First-principles data

When Sn$_{4}$GaCa$_{2}$ [No. 139] is calculated with DFT (r2SCAN) (remark: metallic, and in good metals electrons carry most of the heat), the bulk modulus divided by modulus of rigidity is 1.92, the longitudinal elastic wave velocity (v$_{l}$) is 3.71 km s⁻¹, the transverse speed of sound is 2.06 km s⁻¹, the average elastic wave velocity v$_{m}$ is 2.29 km s⁻¹, the Debye temperature is 226 K and the glass limit of κ$_{lat}$ is 0.48 W/(m·K).
When C$_{14}$H$_{12}$N$_{2}$O$_{4}$Pb [No. 2] is calculated with r²SCAN+rVV10, the bulk modulus divided by modulus of rigidity is 2.24, the longitudinal elastic wave velocity (v$_{l}$) is 3.29 km s⁻¹, the transverse speed of sound is 1.74 km s⁻¹, the average elastic wave velocity v$_{m}$ is 1.94 km s⁻¹, the Debye temperature is 271 K and the glass limit of κ$_{lat}$ is 0.82 W/(m·K).
We ran DFT (r2SCAN) on TiHfAs$_{2}$ [No. 186] (remark: metallic, and in good metals electrons carry most of the heat) and found that its bulk modulus divided by modulus of rigidity is 1.66, its longitudinal elastic wave velocity (v$_{l}$) is 5.25 km s⁻¹, its transverse speed of sound is 3.04 km s⁻¹, its average elastic wave velocity v$_{m}$ is 3.37 km s⁻¹, its Debye temperature is 379 K and its glass limit of κ$_{lat}$ is 0.90 W/(m·K).
We ran DFT (r2SCAN) on ZrAg$_{2}$S$_{3}$ [No. 12] and found that its bulk modulus divided by modulus of rigidity is 3.68, its longitudinal elastic wave velocity (v$_{l}$) is 3.19 km s⁻¹, its transverse speed of sound is 1.43 km s⁻¹, its average elastic wave velocity v$_{m}$ is 1.61 km s⁻¹, its Debye temperature is 172 K and its glass limit of κ$_{lat}$ is 0.43 W/(m·K).
When Y4ScP5 [I4/m] is calculated with DFT (r2SCAN) (remark: metallic, and in good metals electrons carry most of the heat), the bulk modulus divided by modulus of rigidity is 1.43, the longitudinal elastic wave velocity (v$_{l}$) is 6.52 km s⁻¹, the transverse speed of sound is 3.92 km s⁻¹, the average elastic wave velocity v$_{m}$ is 4.34 km s⁻¹, the Debye temperature is 460 K and the glass limit of κ$_{lat}$ is 1.0 W/(m·K).
When ZnPdLaSi$_{2}$ [No. 119] is calculated with DFT (r2SCAN) (remark: metallic, and in good metals electrons carry most of the heat), the bulk modulus divided by modulus of rigidity is 1.70, the longitudinal elastic wave velocity (v$_{l}$) is 5.49 km s⁻¹, the transverse speed of sound is 3.15 km s⁻¹, the average elastic wave velocity v$_{m}$ is 3.50 km s⁻¹, the Debye temperature is 396 K and the glass limit of κ$_{lat}$ is 0.95 W/(m·K).
When D019 WCo3 [P63/mmc] is calculated with DFT (r2SCAN) (remark: metallic, and in good metals electrons carry most of the heat), the bulk modulus divided by modulus of rigidity is 1.91, the longitudinal elastic wave velocity (v$_{l}$) is 5.76 km s⁻¹, the transverse speed of sound is 3.20 km s⁻¹, the average elastic wave velocity v$_{m}$ is 3.56 km s⁻¹, the Debye temperature is 469 K and the glass limit of κ$_{lat}$ is 1.3 W/(m·K).
We ran DFT (r2SCAN) on Sn$_{12}$CaNa$_{10}$ [No. 217] and found that its bulk modulus divided by modulus of rigidity is 1.90, its longitudinal elastic wave velocity (v$_{l}$) is 3.17 km s⁻¹, its transverse speed of sound is 1.76 km s⁻¹, its average elastic wave velocity v$_{m}$ is 1.96 km s⁻¹, its Debye temperature is 187 K and its glass limit of κ$_{lat}$ is 0.38 W/(m·K).
We ran DFT (r2SCAN) on TaAgO$_{2}$F$_{2}$ [No. 11] and found that its bulk modulus divided by modulus of rigidity is 3.03, its longitudinal elastic wave velocity (v$_{l}$) is 3.80 km s⁻¹, its transverse speed of sound is 1.82 km s⁻¹, its average elastic wave velocity v$_{m}$ is 2.05 km s⁻¹, its Debye temperature is 251 K and its glass limit of κ$_{lat}$ is 0.70 W/(m·K).
When Pd$_{4}$TiZr$_{2}$As$_{4}$ [No. 6] is calculated with DFT (r2SCAN) (remark: metallic, and in good metals electrons carry most of the heat), the bulk modulus divided by modulus of rigidity is 2.48, the longitudinal elastic wave velocity (v$_{l}$) is 5.05 km s⁻¹, the transverse speed of sound is 2.59 km s⁻¹, the average elastic wave velocity v$_{m}$ is 2.90 km s⁻¹, the Debye temperature is 330 K and the glass limit of κ$_{lat}$ is 0.84 W/(m·K).
We ran DFT (r2SCAN) on Hf2CrB2 [P4/mbm] (remark: metallic, and in good metals electrons carry most of the heat) and found that its bulk modulus divided by modulus of rigidity is 1.27, its longitudinal elastic wave velocity (v$_{l}$) is 5.92 km s⁻¹, its transverse speed of sound is 3.67 km s⁻¹, its average elastic wave velocity v$_{m}$ is 4.04 km s⁻¹, its Debye temperature is 515 K and its glass limit of κ$_{lat}$ is 1.4 W/(m·K).
We ran DFT (r2SCAN) on AgAl5Se8 [C2] and found that its bulk modulus divided by modulus of rigidity is 1.85, its longitudinal elastic wave velocity (v$_{l}$) is 4.14 km s⁻¹, its transverse speed of sound is 2.32 km s⁻¹, its average elastic wave velocity v$_{m}$ is 2.58 km s⁻¹, its Debye temperature is 263 K and its glass limit of κ$_{lat}$ is 0.57 W/(m·K).
When TaCoTe$_{4}$ [No. 31] is calculated with r²SCAN+rVV10 (remark: metallic, and in good metals electrons carry most of the heat), the bulk modulus divided by modulus of rigidity is 1.72, the longitudinal elastic wave velocity (v$_{l}$) is 2.84 km s⁻¹, the transverse speed of sound is 1.63 km s⁻¹, the average elastic wave velocity v$_{m}$ is 1.81 km s⁻¹, the Debye temperature is 183 K and the glass limit of κ$_{lat}$ is 0.39 W/(m·K).
When Ti$_{8}$Pb$_{8}$O$_{23}$ [No. 6] is calculated with r²SCAN+U, the bulk modulus divided by modulus of rigidity is 1.71, the longitudinal elastic wave velocity (v$_{l}$) is 3.83 km s⁻¹, the transverse speed of sound is 2.19 km s⁻¹, the average elastic wave velocity v$_{m}$ is 2.44 km s⁻¹, the Debye temperature is 306 K and the glass limit of κ$_{lat}$ is 0.81 W/(m·K).
We ran DFT (r2SCAN) on Al$_{3}$BC [No. 194] and found that its bulk modulus divided by modulus of rigidity is 1.08, its longitudinal elastic wave velocity (v$_{l}$) is 10.9 km s⁻¹, its transverse speed of sound is 7.04 km s⁻¹, its average elastic wave velocity v$_{m}$ is 7.73 km s⁻¹, its Debye temperature is 1003 K and its glass limit of κ$_{lat}$ is 2.6 W/(m·K).
We ran DFT (r2SCAN) on ceria (CeO2) [Fm-3m] and found that its bulk modulus divided by modulus of rigidity is 2.45, its longitudinal elastic wave velocity (v$_{l}$) is 6.45 km s⁻¹, its transverse speed of sound is 3.32 km s⁻¹, its average elastic wave velocity v$_{m}$ is 3.71 km s⁻¹, its Debye temperature is 465 K and its glass limit of κ$_{lat}$ is 1.3 W/(m·K). When it is measured, the longitudinal speed of sound is 6.357 km/s (cubic fluorite, ceramic, ultrasonic time of flight in Paris-Edinburgh press), the transverse speed of sound is 3.39 km/s (cubic fluorite, ceramic, ultrasonic time of flight in Paris-Edinburgh press) and the Debye temperature is 455 K (polycrystal, calorimetric, T^3 term of the heat capacity below 10 K).
We ran DFT (r2SCAN) on HfY$_{5}$P$_{6}$ [No. 12] (remark: metallic, and in good metals electrons carry most of the heat) and found that its bulk modulus divided by modulus of rigidity is 1.40, its longitudinal elastic wave velocity (v$_{l}$) is 6.16 km s⁻¹, its transverse speed of sound is 3.72 km s⁻¹, its average elastic wave velocity v$_{m}$ is 4.12 km s⁻¹, its Debye temperature is 438 K and its glass limit of κ$_{lat}$ is 0.97 W/(m·K).
We ran DFT (r2SCAN) on CrKP$_{2}$S$_{7}$ [No. 5] and found that its bulk modulus divided by modulus of rigidity is 1.77, its longitudinal elastic wave velocity (v$_{l}$) is 3.96 km s⁻¹, its transverse speed of sound is 2.25 km s⁻¹, its average elastic wave velocity v$_{m}$ is 2.50 km s⁻¹, its Debye temperature is 258 K and its glass limit of κ$_{lat}$ is 0.56 W/(m·K).
We ran DFT (r2SCAN) on PdNi$_{2}$Si [No. 63] (remark: metallic, and in good metals electrons carry most of the heat) and found that its bulk modulus divided by modulus of rigidity is 2.97, its longitudinal elastic wave velocity (v$_{l}$) is 5.79 km s⁻¹, its transverse speed of sound is 2.79 km s⁻¹, its average elastic wave velocity v$_{m}$ is 3.14 km s⁻¹, its Debye temperature is 407 K and its glass limit of κ$_{lat}$ is 1.2 W/(m·K).
When Pd$_{8}$CaBaB$_{2}$ [No. 191] is calculated with DFT (r2SCAN) (remark: metallic, and in good metals electrons carry most of the heat), the bulk modulus divided by modulus of rigidity is 2.59, the longitudinal elastic wave velocity (v$_{l}$) is 4.62 km s⁻¹, the transverse speed of sound is 2.33 km s⁻¹, the average elastic wave velocity v$_{m}$ is 2.62 km s⁻¹, the Debye temperature is 305 K and the glass limit of κ$_{lat}$ is 0.79 W/(m·K).
When AlCa$_{3}$Sb$_{3}$ [No. 62] is calculated with r²SCAN+rVV10, the bulk modulus divided by modulus of rigidity is 1.55, the longitudinal elastic wave velocity (v$_{l}$) is 4.39 km s⁻¹, the transverse speed of sound is 2.58 km s⁻¹, the average elastic wave velocity v$_{m}$ is 2.86 km s⁻¹, the Debye temperature is 277 K and the glass limit of κ$_{lat}$ is 0.56 W/(m·K). Experimentally, it has a longitudinal speed of sound of 4.17 km/s (polycrystal, 300 K, ultrasonic) and a transverse speed of sound of 2.44 km/s (polycrystal, 300 K, ultrasonic).
When Rh$_{6}$MnMg$_{5}$ [No. 65] is calculated with DFT (r2SCAN) (remark: metallic, and in good metals electrons carry most of the heat), the bulk modulus divided by modulus of rigidity is 1.86, the longitudinal elastic wave velocity (v$_{l}$) is 5.53 km s⁻¹, the transverse speed of sound is 3.10 km s⁻¹, the average elastic wave velocity v$_{m}$ is 3.45 km s⁻¹, the Debye temperature is 421 K and the glass limit of κ$_{lat}$ is 1.1 W/(m·K).
We ran r²SCAN+rVV10 on boron monoselenide [No. 166] and found that its bulk modulus divided by modulus of rigidity is 1.27, its longitudinal elastic wave velocity (v$_{l}$) is 4.78 km s⁻¹, its transverse speed of sound is 2.96 km s⁻¹, its average elastic wave velocity v$_{m}$ is 3.26 km s⁻¹, its Debye temperature is 383 K and its glass limit of κ$_{lat}$ is 0.93 W/(m·K).
When triclinic BaAg2GeTe3Se [P1] is calculated with r²SCAN+rVV10, the bulk modulus divided by modulus of rigidity is 2.51, the longitudinal elastic wave velocity (v$_{l}$) is 2.72 km s⁻¹, the transverse speed of sound is 1.39 km s⁻¹, the average elastic wave velocity v$_{m}$ is 1.55 km s⁻¹, the Debye temperature is 148 K and the glass limit of κ$_{lat}$ is 0.31 W/(m·K).
When Mg2Co3Ga [P63/mmc] is calculated with DFT (r2SCAN) (remark: metallic, and in good metals electrons carry most of the heat), the bulk modulus divided by modulus of rigidity is 1.82, the longitudinal elastic wave velocity (v$_{l}$) is 5.87 km s⁻¹, the transverse speed of sound is 3.30 km s⁻¹, the average elastic wave velocity v$_{m}$ is 3.68 km s⁻¹, the Debye temperature is 455 K and the glass limit of κ$_{lat}$ is 1.2 W/(m·K).
When Al$_{9}$Cu$_{2}$Y$_{3}$ [No. 71] is calculated with DFT (r2SCAN) (remark: metallic, and in good metals electrons carry most of the heat), the bulk modulus divided by modulus of rigidity is 1.38, the longitudinal elastic wave velocity (v$_{l}$) is 6.52 km s⁻¹, the transverse speed of sound is 3.96 km s⁻¹, the average elastic wave velocity v$_{m}$ is 4.38 km s⁻¹, the Debye temperature is 495 K and the glass limit of κ$_{lat}$ is 1.2 W/(m·K).
When In$_{4}$Pd$_{2}$LaBa [No. 38] is calculated with DFT (r2SCAN) (remark: metallic, and in good metals electrons carry most of the heat), the bulk modulus divided by modulus of rigidity is 2.80, the longitudinal elastic wave velocity (v$_{l}$) is 3.21 km s⁻¹, the transverse speed of sound is 1.58 km s⁻¹, the average elastic wave velocity v$_{m}$ is 1.78 km s⁻¹, the Debye temperature is 180 K and the glass limit of κ$_{lat}$ is 0.41 W/(m·K).
When C9H9ClN2O2 [P-1] is calculated with r²SCAN+rVV10, the bulk modulus divided by modulus of rigidity is 2.49, the longitudinal elastic wave velocity (v$_{l}$) is 3.77 km s⁻¹, the transverse speed of sound is 1.93 km s⁻¹, the average elastic wave velocity v$_{m}$ is 2.16 km s⁻¹, the Debye temperature is 304 K and the glass limit of κ$_{lat}$ is 0.95 W/(m·K).
When Sc$_{5}$C [No. 166] is calculated with DFT (r2SCAN) (remark: metallic, and in good metals electrons carry most of the heat), the bulk modulus divided by modulus of rigidity is 1.80, the longitudinal elastic wave velocity (v$_{l}$) is 6.24 km s⁻¹, the transverse speed of sound is 3.52 km s⁻¹, the average elastic wave velocity v$_{m}$ is 3.92 km s⁻¹, the Debye temperature is 418 K and the glass limit of κ$_{lat}$ is 0.95 W/(m·K).
We ran r²SCAN+U on MnKRbF$_{6}$ [No. 216] and found that its bulk modulus divided by modulus of rigidity is 2.17, its longitudinal elastic wave velocity (v$_{l}$) is 3.22 km s⁻¹, its transverse speed of sound is 1.72 km s⁻¹, its average elastic wave velocity v$_{m}$ is 1.92 km s⁻¹, its Debye temperature is 227 K and its glass limit of κ$_{lat}$ is 0.58 W/(m·K).
When SnIn$_{2}$ZnP$_{4}$ [No. 121] is calculated with DFT (r2SCAN), the bulk modulus divided by modulus of rigidity is 1.85, the longitudinal elastic wave velocity (v$_{l}$) is 5.13 km s⁻¹, the transverse speed of sound is 2.88 km s⁻¹, the average elastic wave velocity v$_{m}$ is 3.20 km s⁻¹, the Debye temperature is 330 K and the glass limit of κ$_{lat}$ is 0.72 W/(m·K).
When double perovskite NbScBa$_{2}$O$_{6}$ is calculated with DFT (r2SCAN), the bulk modulus divided by modulus of rigidity is 1.59, the longitudinal elastic wave velocity (v$_{l}$) is 6.98 km s⁻¹, the transverse speed of sound is 4.08 km s⁻¹, the average elastic wave velocity v$_{m}$ is 4.53 km s⁻¹, the Debye temperature is 559 K and the glass limit of κ$_{lat}$ is 1.5 W/(m·K).